First-principles data

ZrFe6Ge6 in P6/mmm was studied in MACE-MPA-0 (machine-learned potential), where its average volume per atom equals 13.8 Å^3/atom. Experimentally, it has a volume of 13.59 Å³/atom (diffraction).
Within DFT-PBEsol, V3BiSb in R-3m is found to have an average volume per atom of 17.7 Å^3/atom.
Within PET-OMAD-S+D3(BJ) (machine-learned potential), TiSnF8 in Cmmm is found to have an average volume per atom of 12.6 Å^3/atom.
NbTa2O6 in P-3m1 was studied in MACE-MPA-0 (machine-learned potential) (remark: doubtful: it relaxed to a cell whose proportions differ from the given one's by over 8%), where its average volume per atom equals 10.6 Å^3/atom.
BaSrCuO3 in C2/m was studied in MACE-MPA-0 (machine-learned potential), where its average volume per atom equals 16.2 Å^3/atom.
K4Na4O2ICl3 in Amm2 was studied in MACE-MPA-0 (machine-learned potential), where its average volume per atom equals 28.3 Å^3/atom.
Within MACE-MPA-0 (machine-learned potential), Sc2InGaAl4O12 in P1 is found to have an average volume per atom of 11.4 Å^3/atom.
CsKPO3F in Pnma was studied in SevenNet-0 (machine-learned potential), where its average volume per atom equals 19.4 Å^3/atom.
Li2Sn5 in P4/mbm was studied in DFT-PBE, where its average volume per atom equals 24.5 Å^3/atom. As measured, Li2Sn5 (P4/mbm) has a volume of 23.56 Å³/atom (diffraction).
Al6Co2Ni in P-31m was studied in PET-OMat-S (machine-learned potential), where its average volume per atom equals 13.7 Å^3/atom.
Within PET-MAD-S 1.6 (machine-learned potential), NaLaZnCd3P4 in Pm is found to have an average volume per atom of 22.3 Å^3/atom.
Within DFT-PBE, c-boron nitride is found to have an average volume per atom of 5.9 Å^3/atom. In the lab, it shows a volume of 5.91 Å³/atom (diffraction).
CrAu4 in I4/m was studied in DFT-PBE, where its average volume per atom equals 17.4 Å^3/atom.
Within PET-MAD-S 1.6 (machine-learned potential), SnGe2Te3 in Cm is found to have an average volume per atom of 29.9 Å^3/atom.
K in Im-3m was studied in PET-OMAD-S (machine-learned potential), where its average volume per atom equals 70.6 Å^3/atom. When K (Im-3m) is measured, the volume is 71.77 Å³/atom (66 K, diffraction).
Within DFT-PBE, MoSi3C4 in P3m1 is found to have an average volume per atom of 11.1 Å^3/atom.